In the lab, AgInTe2 (I-42d) shows a volume of 33.02 Å³/atom (diffraction). Within PET-MAD-S 1.6 (machine-learned potential), AgInTe2 [R3m] is found to have an atomic volume of 34.1 Å^3/atom. Cd2Hg2SeTe3 [P3m1] was studied in DFT (r2SCAN), where its atomic volume equals 33.9 Å^3/atom. Within r2SCAN+SOC, Hf2Co [I4/mcm] is found to have an atomic volume of 17.7 Å^3/atom. CuPdZnGa [F-43m] was studied in MACE-MPA-0 (machine-learned potential), where its atomic volume equals 14.1 Å^3/atom. AgCuGa2O4 [P-6m2] (pressurized to 3 GPa) was studied in hybrid DFT (HSE06), where its atomic volume equals 11.3 Å^3/atom. Within hybrid DFT (HSE06), RbTlO [R3m] is found to have an atomic volume of 24.6 Å^3/atom. Measurements on FeB2 (P6/mmm) find a volume of 8.12 Å³/atom (diffraction). Within DFT (r2SCAN), FeB2 [P6_3/mmc] is found to have an atomic volume of 7.5 Å^3/atom. V2TiReS8 [Pmm2] was studied in r2SCAN+D3(BJ), where its atomic volume equals 17.6 Å^3/atom. Y3N2 [C2/m] was studied in DFT (PBEsol), where its atomic volume equals 17.9 Å^3/atom. Within DFT (r2SCAN), MgZr4Zn [P4/mmm] (remark: doubtful: it relaxed to a cell whose proportions differ from the given one's by over 8%) is found to have an atomic volume of 21.9 Å^3/atom. Ru5Ni [P-6m2] (pressurized to 5 GPa) was studied in HSEsol, where its atomic volume equals 12.4 Å^3/atom. Within DFT (PBEsol), Na2TiSe3 [Imm2] is found to have an atomic volume of 29.8 Å^3/atom. MgRuPb2O6 [C2/m] was studied in DFT (r2SCAN) (remark: doubtful), where its atomic volume equals 12.3 Å^3/atom. Within DFT (r2SCAN), Hf4CO [P2/m] is found to have an atomic volume of 15.8 Å^3/atom. Measurements on unstrained CuInTe2 (I-42d) find a volume of 29.33 Å³/atom (diffraction). CuInTe2 [I-42d] (-2% uniaxial strain along [100]) was studied in DFT (r2SCAN), where its atomic volume equals 30.2 Å^3/atom. As measured, Sb2Se2Te (R3m) has a volume of 28.79 Å³/atom (diffraction). Sb2Se2Te [R-3m] was studied in PBEsol+D3(BJ), where its atomic volume equals 26.4 Å^3/atom. WRu [Cmmm] was studied in hybrid DFT (HSE06), where its atomic volume equals 14.6 Å^3/atom. In8NP7 [P-4m2] was studied in r2SCAN+D4, where its atomic volume equals 24.0 Å^3/atom. Within DFT-LDA, MgAgCl3 [P-31m] is found to have an atomic volume of 21.0 Å^3/atom. Within DFT (PBEsol), CdHgZn3Te5 [R3m] is found to have an atomic volume of 30.4 Å^3/atom. Within DFT (r2SCAN), Rb4KH5 [R-3m] (-3% biaxial strain in the (0001) plane) is found to have an atomic volume of 25.1 Å^3/atom. HfPd5 [Cmmm] was studied in SevenNet-l3i5 (machine-learned potential), where its atomic volume equals 16.0 Å^3/atom. Co2GeS4 [I-42m] was studied in r2SCAN0 (remark: doubtful: it relaxed to a cell whose proportions differ from the given one's by over 8%), where its atomic volume equals 21.3 Å^3/atom. In experiments on MoAs2 (C2), the volume is 16.77 Å³/atom (diffraction). MoAs2 [C2/m] was studied in vdW-DF3-opt1, where its atomic volume equals 16.9 Å^3/atom. InGa2Sb3 [C2221] was studied in DFT (r2SCAN), where its atomic volume equals 30.8 Å^3/atom. In the lab, unstrained FeGe (P213) shows a volume of 12.89 Å³/atom (diffraction). Within HISS, hexagonal FeGe (+3% (10-10) biaxial strain) is found to have an atomic volume of 16.5 Å^3/atom. Within DFT-LDA, GaAl6Sb3As4 [C2/m] is found to have an atomic volume of 19.9 Å^3/atom. In2AlGaS4 [C2] was studied in DFT (r2SCAN) (remark: doubtful: this method may have relaxed the cell to another structure than the given one), where its atomic volume equals 26.6 Å^3/atom. Within r2SCAN+rVV10, Ba2Zr2AsP [Imma] is found to have an atomic volume of 32.1 Å^3/atom. In the lab, unstrained BN (F-43m) shows a volume of 5.91 Å³/atom (diffraction). r-BN [R3m] (+2% uniaxial strain along [11-20]) was studied in DFT-LDA, where its atomic volume equals 8.8 Å^3/atom. In the lab, LiAlCl4 (P21/c) shows a volume of 24.63 Å³/atom (diffraction). LiAlCl4 [I-4] was studied in hybrid DFT (HSE06), where its atomic volume equals 29.3 Å^3/atom. Experimentally, ScPt2Sn (Fm-3m) has a volume of 17.28 Å³/atom (diffraction). ScPt2Sn [P4/mmm] was studied in hybrid DFT (HSE06), where its atomic volume equals 17.8 Å^3/atom.